DFT results

[WC] Pt₇Ni [Fm3̄m], -1% (001) biaxial strain (remark: doubtful): magnetic moment per atom = 0.25 μ_B/atom
[TPSS] HfMnGe [P6̄2m]: magnetic moment per atom = 0.86 μ_B/atom
[MS-PBEl] CoNi₃ [R3̄m], +0.8% (0001) biaxial strain: magnetic moment per atom = 0.96 μ_B/atom; vs measured: unstrained CoNi3 (alloy, Fm-3m): saturation moment per atom = 0.9625 μB (magnetic induction)
[DFT-PBEsol] rutile CrO2 [P42/mnm] (remark: not the ground state): magnetic moment per atom = 0.00 μ_B/atom; vs measured: saturation moment per atom = 0.67 μB (rutile, magnetization)
[DFT-HSE06] L21 HfNi₂Ga, in the unit cell of TiNi₂Ga (remark: doubtful: the cells may be in different spin or electronic states, so their differences needn't come from the stated change): magnetic moment per atom = 0.11 μ_B/atom
[HSE03] Li₃Ru [P6₃/mmc]: magnetic moment per atom = 0.28 μ_B/atom
[DFT-r2SCAN] inverse Heusler Mn₂FeAl: magnetic moment per atom = 2.26 μ_B/atom
[rev-vdW-DF2] MnFe2Pt [R-3m], on the lattice of MnFe2Ni (remark: doubtful): magnetic moment per atom = 0.77 μ_B/atom
[DFT-r2SCAN] CoMo₃ [Immm], +0.5% [001] uniaxial strain: magnetic moment per atom = 0.54 μ_B/atom
[optB86b-vdW] FeCu₂In₄ [I4/mmm] (remark: not the ground state): magnetic moment per atom = 0.22 μ_B/atom
[DFT-r2SCAN] Co₂NiCdN [P4/mmm], in the unit cell of Co₂NiZnN: magnetic moment per atom = 0.59 μ_B/atom
[DFT-r2SCAN] FeSnF6 [R-3]: magnetic moment per atom = 0.50 μ_B/atom
[r2SCAN+SOC] CoCu2In2 [P3m1], at 16 GPa: magnetic moment per atom = 0.27 μ_B/atom
[DFT-PBEsol] Ba₃CoN₂O [P4/mmm]: magnetic moment per atom = 0.14 μ_B/atom
[r2SCAN+SOC] La₂MnO₂ [I4/mmm] (remark: not the ground state): magnetic moment per atom = 0.96 μ_B/atom
[vdW-DF] rutile MoO2 [P42/mnm] (remark: doubtful: the run may have ended in a false, metastable or unconverged electronic or spin state): magnetic moment per atom = 0.00 μ_B/atom